Calculated properties

## rock salt lanthanum monosulphide (Fm-3m, no. 225)
optB88-vdW results
bulk modulus: 83 GPa
expt.: bulk modulus 89 GPa (powder, synchrotron X-ray diffraction in a diamond anvil cell)

## LaPtZnGa (R3m, no. 160)
PBEsol results
formation energy from the elements: -0.7 eV atom⁻¹

## Ge5STe4 (I4/mmm, no. 139)
PBE results
average volume per atom: 26 Å3/atom

## SiGe (Pmna, no. 53), -2% biaxial strain in the (001) plane
r2SCAN results
average volume per atom: 21 Å3/atom

## NaBa6Sc (P-6m2, no. 187)
PBE results
formation energy from the elements: 0.2 eV atom⁻¹

## TaRu (P4/mmm, no. 123)
MS2 results
theoretical electronic band gap: 0.0 eV

## InAg3O2 (Cmme, no. 67)
LDA results
remark: doubtful: it includes the strain energy of another functional's geometry
formation energy from the elements: -0.2 eV atom⁻¹

## TaNiSi2 (Pmn21), on the lattice of HfNiSi2
PBE results
remark: doubtful: a control may not isolate what it is meant to, or may not be quite as described
N(E) within ~0.2 eV of EF: 0.515 states/eV per atom

## gallium monophosphide (GaP), -1% biaxial strain in the (110) plane
GFN1-xTB (tight binding) results
energy relative to the unstrained structure: 2.012 meV per atom
mean in-plane normal stress in the tension-positive convention: -1.452 GPa

## V6CN2 (P312, no. 149), on the lattice of Ta6CN2
r2SCAN results
N(E) within ~0.2 eV of EF: 0.732 states/eV per atom

## ferroelectric sodium nitrite, +2% uniaxial strain along [010], other dimensions held
HSE06@PBE results
theoretical electronic band gap: 4.4 eV
expt.: unstrained NaNO2 (Imm2): optical gap 3.14 eV (293 K)

## Al6P5As (P3m1, no. 156)
PBEsol results
average volume per atom: 21 Å3/atom

## Cd2AsCl (R3m), +2.4% biaxial strain in the (0001) plane
PBEsol results
remark: without LO-TO splitting
highest-frequency Γ mode without LO–TO splitting: 201 cm-1

## TiTaC2 (R-3m, no. 166), +3% biaxial strain in the (0001) plane, other dimensions held
PBE results
N(E) within ~0.2 eV of EF: 0.309 states/eV per atom
mean Fermi velocity ⟨vF⟩: 6.401 10⁵ m/s

## diantimony trioxide (Sb2O3) (Pccn, no. 56)
PBEsol results
conduction-band effective mass: 0.52 m_e

## La2Mn3AuSi4 (P-4m2, no. 115), +0.5% biaxial strain in the (001) plane
PET-OMat-S (machine-learned potential) results
average volume per atom: 18 Å3/atom

## indium(II) telluride (InTe) (P63/mmc, no. 194), -0.75% uniaxial strain along [11-20]
PBE+D3(BJ) results
mean transverse normal strain: 0.184 %

## cobalt monoselenide (CoSe) (P63/mmc, no. 194), at 3 GPa
PBEsol results
length of lattice vector a: 3.529 Å
cell length c: 5.074 Å
density: 8.370 g/cm^3
average nearest-neighbour interatomic distance: 2.400 Å
min. NN distance for Co: 2.400 Å
expt.: CoSe (NiAs type, P63/mmc) at ambient pressure: a = 3.621, c = 5.289 Å; CoSe (P63/mmc) at ambient pressure: density 7.65 g/cm³ (288 to 298 K)

## In3Al4P3As4 (R3m, no. 160)
PBEsol results
length of lattice vector a: 4.069 Å
cell length c: 69.96 Å
density: 4.197 g/cm^3
average nearest-neighbour interatomic distance: 2.456 Å
minimum first-shell distance around P: 2.355 Å
distance from P to its farthest first-shell neighbor: 2.554 Å

## zirconium(IV) silicate (ZrSiO4) (C2/m, no. 12)
HSE06@PBE results
theoretical electronic band gap: 6.4 eV
expt.: ZrSiO4 (I41/amd): band gap 7.1 eV (estimate from synchrotron-excited luminescence spectra)

## ZnGeTe2 (R-3m, no. 166)
LDA results
N(E) within ~0.2 eV of EF: 0.306 states/eV per atom
mean Fermi velocity ⟨vF⟩: 8.044 10⁵ m/s
shear modulus (VRH average): 28.94 GPa
E_Hill: 75.25 GPa
elastic stiffness c11: 98.72 GPa
elastic stiffness c12: 42.46 GPa

## Ge3Si3N8 (P-6, no. 174)
rSCAN results
conduction-band effective mass: 0.37 m_e

## Sr2CaHf2O7 (I4mm, no. 107), on the lattice of Sr2CaTi2O7
PBE results
average nearest-neighbour interatomic distance: 2.092 Å
avg. NN distance at the Hf site (6 neighbors): 1.990 Å

## SnReSSe3 (P3m1, no. 156), -1% biaxial strain in the (0001) plane
LDA results
theoretical electronic band gap: 0.0 eV

## In4Sb3P (P-43m)
PBEsol results
shear modulus (VRH average): 22.43 GPa
E_Hill: 58.13 GPa
elastic stiffness c11: 67.82 GPa
elastic stiffness c12: 37.19 GPa
elastic stiffness c44: 28.98 GPa
Poisson's ratio (Hill): 0.296

## MnFe2Pt (P-6m2, no. 187)
MACE-MPA-0 (machine-learned potential) results
lowest zone-center optical phonon frequency (negative if imaginary): 62.70 cm-1

## awaruite (Ni3Fe)
revPBE results
N(E) within ~0.2 eV of EF: 0.714 states/eV per atom
mean Fermi velocity ⟨vF⟩: 3.412 10⁵ m/s
spin polarization around the Fermi energy: -59.26 %
largest local spin magnetic moment μ_spin: 2.870 μ_B
expt.: ordered moment 3.1 μB (single crystal, for Fe, 300 K, atomically ordered, neutron scattering)

## IrCo2Ni (P3m1, no. 156), +1% uniaxial strain along [1-100]
PET-OMat-S (machine-learned potential) results
average volume per atom: 12 Å3/atom

## α-quartz germanium oxide (P3121, no. 152)
PBE results
theoretical electronic band gap: 3.1 eV
expt.: band gap 6.6 eV (hexagonal, quartz type)

## PdNi3GeSi3 (Pm, no. 6)
BLYP results
formation energy from the elements: -0.2 eV atom⁻¹

## niobium(IV) carbide (NbC) (P-6m2, no. 187), on the lattice of NbN
PBEsol results
bulk modulus: 364 GPa
expt.: unstrained NbC (NaCl type, Fm-3m): bulk modulus 311 GPa

## V3Mn3Sn2 (Amm2, no. 38)
WC results
remark: doubtful: it includes the strain energy of another functional's geometry
formation energy from the elements: 0.0 eV atom⁻¹